First-principles data

At the r2SCAN level, VCoSi [P-62m, no. 189] (at the lattice parameters of MnCoSi) shows a density of states within about 0.2 eV of the Fermi level of 0.731 states/eV per atom, a spin polarisation near the Fermi level of 16.62 % and a largest spin moment on one atom of 0.697 μB.
According to vdW-DF-cx, FeNi [Pm-3m, no. 221] has a density of states within about 0.2 eV of the Fermi level of 1.605 states/eV per atom, a mean Fermi velocity of 2.572 10⁵ m/s, a spin polarisation near the Fermi level of -79.01 % and a largest spin moment on one atom of 2.708 μB. Measurements on FeNi (alloy, Fm-3m) find an ordered moment of 2.6 μB (for Fe, neutron diffuse scattering).
According to AM05, Si4Se5S [C2/m, no. 12] has a density of states within about 0.2 eV of the Fermi level of 0.257 states/eV per atom.
At the PBEsol level, MnFe4Ni3 [C2, no. 5] (remark: doubtful) shows a density of states within about 0.2 eV of the Fermi level of 1.003 states/eV per atom, a spin polarisation near the Fermi level of -29.95 % and a largest spin moment on one atom of 2.540 μB.
According to r²SCAN-L, VFe [P4/nmm, no. 129] (remark: doubtful) has a density of states within about 0.2 eV of the Fermi level of 0.545 states/eV per atom, a mean Fermi velocity of 3.755 10⁵ m/s, a spin polarisation near the Fermi level of -3.08 % and a largest spin moment on one atom of 2.095 μB. In the lab, VFe (Pm-3m) shows an ordered moment of 0.91 μB (for Fe, ordered alloy, average Fe moment).
At the MS1 level, Mo3CAs [Cmcm, no. 63] (ε_biax = +1% in the (001) plane) shows a density of states within about 0.2 eV of the Fermi level of 0.745 states/eV per atom.
According to TM, Sr2Pd3CuBi4 [P-4m2, no. 115] (uniaxial strain ε = -2.4% along [100]) has a density of states within about 0.2 eV of the Fermi level of 0.461 states/eV per atom.
According to r2SCAN, InB2NSb2 [P3m1, no. 156] (at the lattice parameters of GaB2NSb2) has a density of states within about 0.2 eV of the Fermi level of 0.065 states/eV per atom, a shear modulus (Hill average) of 67.40 GPa, a Young's modulus (Hill average) of 175.0 GPa, an elastic constant C11 of 259.4 GPa, an elastic constant C12 of 92.38 GPa and an elastic constant C13 of 72.98 GPa.
According to r2SCAN, Au3Cu7 [C2/m] (-1.2% uniaxial strain along [100]) has a density of states within about 0.2 eV of the Fermi level of 0.267 states/eV per atom, an energy relative to the unstrained cell of 0.818 meV/atom and a uniaxial stress, positive in tension of -1.715 GPa.
At the rSCAN level, K2ZrTaC6 [Fm-3m, no. 225] (remark: doubtful) shows a density of states within about 0.2 eV of the Fermi level of 0.612 states/eV per atom.
At the r²SCAN+rVV10 level, LaRuPb [P4/nmm, no. 129] (at the lattice parameters of LaRuGe) shows a density of states within about 0.2 eV of the Fermi level of 0.901 states/eV per atom.
At the HSE06 level, Ti7Co [Im-3m, no. 229] shows a density of states within about 0.2 eV of the Fermi level of 1.450 states/eV per atom.